DFT results

CdZn3SeTe3 (P3m1)
functional: PBEsol
formation energy: -0.41 eV per atom

PdSe2 (palladium diselenide) (No. 194)
functional: LDA
formation energy: -0.08 eV per atom

CuGaSi (P-43m)
functional: revPBE
remark: doubtful: it includes the strain energy of another functional's geometry
formation energy: 0.10 eV per atom

In3Pb2 (No. 12)
functional: MACE-MPA-0 (machine-learned potential)
remark: doubtful
formation energy: 0.01 eV per atom
observed: In0.6Pb0.4 (alloy, Fm-3m): formation enthalpy 1.255 kJ/mol (315 K, liquid tin solution calorimetry)

BaHoVO4 (No. 39)
functional: PBE+U
formation energy: -3.15 eV per atom

HfWZr2S8 (No. 12)
functional: MACE-MPA-0 (machine-learned potential)
formation energy: -1.25 eV per atom

TaAs2 (tantalum diarsenide) (No. 139)
functional: PBE+D3(BJ)
formation energy: -0.34 eV per atom

CdPbSe2 (P4/mmm)
functional: PET-OMat-S (machine-learned potential)
formation energy: -0.48 eV per atom

Fe2Co5Pd3 (No. 156)
functional: PBEsol
formation energy: 0.12 eV per atom

SnGeO4 (No. 30)
functional: AM05
formation energy: -1.54 eV per atom

FeCoGeSi (P21)
functional: PET-OMat-S (machine-learned potential)
formation energy: -0.32 eV per atom

YGa2N3 (No. 8)
functional: PBE
remark: doubtful: it includes the strain energy of another functional's geometry
formation energy: -0.66 eV per atom